DFT results

platinum ditelluride (space group Pnma) by r2SCAN+rVV10 => mean atomic volume 25.1 Å3/atom; vs expt.: PtTe2 (P-3m1): volume = 24.43 Å³/atom (diffraction)
SrMgAl4 (space group P6/mmm) by DFT (r2SCAN) => mean atomic volume 22.4 Å3/atom
Ba2Cu7(AsO4)6 (space group P-1) by DFT (r2SCAN) => mean atomic volume 12.9 Å3/atom; vs expt.: volume = 12.82 Å³/atom (diffraction)
Pb13O10Br6 (space group C2/c) by DFT (r2SCAN) => mean atomic volume 24.9 Å3/atom
SrMgIn6 (space group Amm2) by DFT (r2SCAN) => mean atomic volume 27.7 Å3/atom
NaBaPaO4 (space group Imma) by DFT (r2SCAN) => mean atomic volume 18.4 Å3/atom
Li2HgSnF8 (space group Cmmm) by DFT (r2SCAN) => mean atomic volume 12.8 Å3/atom
NaCeTeS (space group R3m) by r2SCAN+rVV10 => mean atomic volume 28.7 Å3/atom
Ni15RhGe4 (space group P4/mmm) by DFT (r2SCAN) => mean atomic volume 11.2 Å3/atom
Li2AuSn (space group F-43m) by DFT (r2SCAN) => mean atomic volume 17.0 Å3/atom; vs expt.: volume = 16.68 Å³/atom (diffraction)
SrNpBr6 (space group C2/m) by r2SCAN+rVV10 => mean atomic volume 36.0 Å3/atom
LaPd4As2 (space group Cmmm) by DFT (r2SCAN) => mean atomic volume 18.4 Å3/atom
LaAg3Al (space group I4mm) by DFT (r2SCAN) => mean atomic volume 21.9 Å3/atom
Sc4AlN2S (space group P-6m2) by DFT (r2SCAN) => mean atomic volume 15.3 Å3/atom
ZrCrAl (space group Imma) by DFT (r2SCAN) => mean atomic volume 17.6 Å3/atom
Y2Pt8P (space group Amm2) by DFT (r2SCAN) => mean atomic volume 17.9 Å3/atom